{"formula": "LaIrCoO₆", "sg": "P312", "case": "Hᵢ[0], 27-atom cell, from the pure elements", "xc": "r²SCAN", "defect formation energy [eV]": -0.8}
{"formula": "AlNbCN", "sg": "P3m1", "case": "V_Al[0], 36-atom cell, from the pure elements", "xc": "OFR2", "remark": "doubtful: it includes the strain energy of another functional's geometry", "defect formation energy [eV]": 2.2}
{"formula": "pentaniobium trisilicide (Nb₅Si₃)", "sg": "Fmmm", "case": "Sc_Nb (4-fold site), 1 in 20", "xc": "HSE06", "density of states within about 0.4 eV of the Fermi energy [states/eV per atom]": 0.270}
{"formula": "SrPdIn₄", "sg": "Cmcm", "xc": "r²SCAN", "K_0 [GPa]": 56}
{"formula": "PtAlO₄", "sg": "I4₁md", "case": "V_Pt[0], 24-atom cell", "xc": "r²SCAN+SOC", "density of states within about 0.4 eV of the Fermi energy [states/eV per atom]": 0.615}
{"formula": "Rh3In4", "sg": "R-3m", "xc": "PET-OMAD-S (machine-learned potential)", "G_Hill [GPa]": 49.17, "modulus of elasticity (Hill average) [GPa]": 131.1, "C11 [GPa]": 205.0, "C12 [GPa]": 105.8, "C13 [GPa]": 87.92, "C33 [GPa]": 207.3}
{"formula": "NbWMo₆", "sg": "P4/mmm", "case": "V_Nb[0], 32-atom cell, from the pure elements", "xc": "HSE06", "remark": "doubtful: it includes the strain energy of another functional's geometry", "defect formation energy [eV]": 4.7}
{"formula": "SrY2F8", "sg": "C2", "case": "(001) surface, 10.3 Å film", "xc": "r²SCAN", "E_vac − E_CBM [eV]": 1.1}
{"formula": "BaRhB(101)", "sg": "P4/nmm", "case": "10.8 Å film", "xc": "HSE06", "remark": "doubtful", "density of states within about 0.2 eV of the Fermi energy [states/eV per atom]": 0.490}
{"formula": "La₃Ta₂N₆", "case": "(101) thin film, about 12 Å thick, with V for the outermost Ta", "xc": "PBEsol+DMFT", "highest long-lived on-site d-electron moment in the paramagnetic (PM) phase [Bohr magnetons]": 0.256, "maximum short-time (τ = 0) d-shell moment [Bohr magnetons]": 1.642, "quasiparticle mass enhancement": 1.159}
{"formula": "Ni₃CuAl₂(110)", "sg": "P4/mmm", "case": "8.2 Å film", "xc": "r²SCAN", "surface energy per unit area [J/m2]": 1.8}
{"formula": "Rb2BaCd2SeS3", "sg": "Cm", "xc": "HSE06", "calculated bandgap [eV]": 2.5}
{"formula": "In₅GaAs₂Sb₄", "sg": "P1", "case": "As_Sb[0] (site 4 of 4), 36-atom cell", "xc": "PBE0", "remark": "doubtful", "calculated max. energy gap near E_F [eV]": 0.726, "calculated energy of the lowest unoccupied state relative to the highest occupied state [eV]": 0.726}
{"formula": "PtNiCu₂Al₆", "sg": "P3m1", "case": "Si_Al (site 6 of 6), 1 in 24", "xc": "HSE06", "substitution energy E_sub [eV]": 0.9}
{"formula": "Ta₂Nb₂C₅", "sg": "Cm", "xc": "LDA", "remark": "doubtful: it includes the strain energy of another functional's geometry", "ΔH_f [eV atom⁻¹]": -0.1}
{"formula": "lanthanum lutetium oxide (LaLuO₃)", "sg": "P3m1", "case": "(112̄0) facet, 5.6 Å film", "xc": "GGA-PBEsol", "calculated direct gap E_g,dir [eV]": 2.880, "experimental value": "LaLuO3 (Pnma): optical gap 5.6 eV (at an unstated temperature, on a single crystal)"}
{"formula": "NiCu₅Al₄", "sg": "P3m1", "case": "In_Al (site 2 of 4), 8.33% In", "xc": "HSE06", "remark": "doubtful", "net magnetic moment of the simulation cell (spin only) [Bohr magnetons]": 3.611}
{"formula": "rock-salt HfN", "sg": "Fm-3m", "case": "Gd substituting for Hf, 1 in 16", "xc": "GGA-PBEsol", "lattice parameter a [Å]": 4.524, "average distance from the impurity site to the 6 nearest atoms [Å]": 2.336, "change in average atomic volume [%]": 1.474}
{"formula": "Ti₅Co₇", "sg": "P3̄m1", "xc": "PBEsol+DMFT", "highest long-lived on-site d-electron moment in the paramagnetic (PM) phase [Bohr magnetons]": 0.361, "maximum short-time (τ = 0) d-shell moment [Bohr magnetons]": 1.643, "quasiparticle mass enhancement": 1.384}
{"formula": "Hg₆TeSSe₄", "sg": "Cm", "xc": "r²SCAN0", "calculated bandgap [eV]": 0.5}
{"formula": "AuAg₂S₂", "sg": "I4/mmm", "xc": "SCAN+rVV10", "remark": "doubtful: it includes the strain energy of another functional's geometry", "ΔH_f [eV atom⁻¹]": -0.1}
{"formula": "AuAg₂", "sg": "I4₁/amd", "case": "V_Ag[0] (next to 8 Ag and 4 Au), 24-atom cell", "xc": "GGA-PBEsol", "remark": "doubtful: it relaxed to a cell whose proportions differ from the given one's by over 8%", "density of states within about 0.4 eV of the Fermi energy [states/eV per atom]": 0.308}
{"formula": "dihafnium silicide (Hf₂Si)", "case": "(101̄0) thin film, about 12 Å thick, with Ta for the outermost Hf", "xc": "GGA-PBEsol", "electron work function [eV]": 4.2}
{"formula": "β-tellurium monoiodide", "sg": "C2/m", "case": "Sb_Te (5-fold site), 1 in 12", "xc": "r²SCAN+D3(BJ)", "net magnetic moment of the simulation cell (spin only) [Bohr magnetons]": 1, "largest atomic spin magnetic moment [Bohr magnetons]": 0.348}